DFT-PBEsol run on calcite-type gallium borate, on the lattice of IrBO3 finished: onset of strong absorption (10 per μm) = 5.415 eV, reflectance at 589 nm = 11.18 %, refractive index at 589 nm = 2.005, extinction coefficient at 589 nm = 0.000, refractive index at 193 nm = 2.318, extinction coefficient at 193 nm = 0.893
MS-B86bl run on AlB2P3 in P63mc, no. 186 finished: onset of strong absorption (10 per μm) = 3.149 eV, reflectance at 589 nm = 29.49 %, refractive index at 589 nm = 3.372, extinction coefficient at 589 nm = 0.124, refractive index at 193 nm = 2.141, extinction coefficient at 193 nm = 3.291
DFT-HSE06 run on KRbU2O6 in Fm-3m, no. 225, +3% uniaxial strain along [111] (remark: doubtful: the result may have an error that comes from the set-up or the analysis) finished: onset of strong absorption (10 per μm) = 6.050 eV, reflectance at 589 nm = 11.25 %, refractive index at 589 nm = 2.009, extinction coefficient at 589 nm = 0.000, refractive index at 193 nm = 2.795, extinction coefficient at 193 nm = 0.479
PBE0-1/3 run on Ag2MnSO6 in R3, no. 146 finished: onset of strong absorption (10 per μm) = 4.995 eV, reflectance at 589 nm = 13.04 %, refractive index at 589 nm = 2.131, extinction coefficient at 589 nm = 0.000, refractive index at 193 nm = 2.152, extinction coefficient at 193 nm = 1.006
DFT-HSE06 run on Y2ZnSnO6 in C2/m, no. 12, at 5 GPa finished: onset of strong absorption (10 per μm) = 6.238 eV, reflectance at 589 nm = 10.67 %, refractive index at 589 nm = 1.970, extinction coefficient at 589 nm = 0.000, refractive index at 193 nm = 2.547, extinction coefficient at 193 nm = 0.210
DFT-HSE06 run on La4GeZrO10 in Amm2, no. 38, on the lattice of La4HfZrO10 finished: onset of strong absorption (10 per μm) = 5.616 eV, reflectance at 589 nm = 10.09 %, refractive index at 589 nm = 1.931, extinction coefficient at 589 nm = 0.000, refractive index at 193 nm = 2.542, extinction coefficient at 193 nm = 0.359
DFT-PBEsol run on SrHfPb2O6 in F-43m, on the lattice of CaHfPb2O6 finished: onset of strong absorption (10 per μm) = 3.568 eV, reflectance at 589 nm = 19.21 %, refractive index at 589 nm = 2.560, extinction coefficient at 589 nm = 0.000, refractive index at 193 nm = 2.087, extinction coefficient at 193 nm = 1.243
DFT-r2SCAN run on MgAg2F8 in I422, no. 97 finished: onset of strong absorption (10 per μm) = 2.186 eV, refractive index at 589 nm = 2.325, refractive index at 193 nm = 0.775, extinction coefficient at 193 nm = 0.045
DFT-HSE06 run on MgAg2SiS2TeSe in Cc finished: onset of strong absorption (10 per μm) = 2.082 eV, reflectance at 589 nm = 23.61 %, refractive index at 589 nm = 2.795, extinction coefficient at 589 nm = 0.483, refractive index at 193 nm = 2.220, extinction coefficient at 193 nm = 1.412
DFT-PBEsol run on BaLi4Sb2 in R-3m, +6.75% shear strain between [0001] and [11-20] finished: onset of strong absorption (10 per μm) = 1.476 eV, reflectance at 589 nm = 38.87 %, refractive index at 589 nm = 3.752, extinction coefficient at 589 nm = 1.404, refractive index at 193 nm = 0.821, extinction coefficient at 193 nm = 1.795
DFT (LDA) run on Na2BeGeAs2 in P3m1, no. 156 finished: onset of strong absorption (10 per μm) = 1.736 eV, reflectance at 589 nm = 43.94 %, refractive index at 589 nm = 4.545, extinction coefficient at 589 nm = 1.297, refractive index at 193 nm = 1.029, extinction coefficient at 193 nm = 2.370
mTASK run on Cd2Pb3S3Se2 in R-3m finished: onset of strong absorption (10 per μm) = 2.700 eV, reflectance at 589 nm = 29.93 %, refractive index at 589 nm = 3.415, extinction coefficient at 589 nm = 0.024, refractive index at 193 nm = 1.113, extinction coefficient at 193 nm = 2.081
HSEsol run on InB3N2P2 in Pmm2, no. 25, +1.5% biaxial strain in the (010) plane finished: onset of strong absorption (10 per μm) = 1.034 eV, reflectance at 589 nm = 32.58 %, refractive index at 589 nm = 3.105, extinction coefficient at 589 nm = 1.253, refractive index at 193 nm = 2.172, extinction coefficient at 193 nm = 0.690
mBJ run on AgGaTe2 in P-4m2 finished: onset of strong absorption (10 per μm) = 1.876 eV, reflectance at 589 nm = 27.07 %, refractive index at 589 nm = 3.002, extinction coefficient at 589 nm = 0.670, refractive index at 193 nm = 1.640, extinction coefficient at 193 nm = 2.225; vs experimental value: AgGaTe2 (chalcopyrite, I-42d): refractive index = 3.3
DD-RSH-CAM run on β-lead(II) oxide in Pbcm, no. 57 finished: onset of strong absorption (10 per μm) = 3.828 eV, reflectance at 589 nm = 18.56 %, refractive index at 589 nm = 2.514, extinction coefficient at 589 nm = 0.000, refractive index at 193 nm = 1.997, extinction coefficient at 193 nm = 1.676; vs experimental value: refractive index = 2.61 (mineral optics)
DFT-HSE06 run on SrBi2O6 in P-31m, no. 162, +3% uniaxial strain along [11-20] finished: onset of strong absorption (10 per μm) = 3.373 eV, reflectance at 589 nm = 12.82 %, refractive index at 589 nm = 2.116, extinction coefficient at 589 nm = 0.000, refractive index at 193 nm = 1.972, extinction coefficient at 193 nm = 0.603